First-principles data

formula; symmetry; method; result; lab value
CdCrF6; R-3; r²SCAN+U; volume 13.3 Å3/atom; volume = 13.42 Å³/atom (diffraction)
Li3VH6; R-3; DFT-r2SCAN; ΔHf -0.27 eV/atom; -
Sn2IF3; Cmcm; DFT-HSE06; calculated Eg 3.33 eV; -
CsAg3S2; C2/m; r²SCAN+rVV10; net magnetic moment μ 0.00 Bohr magnetons per atom; -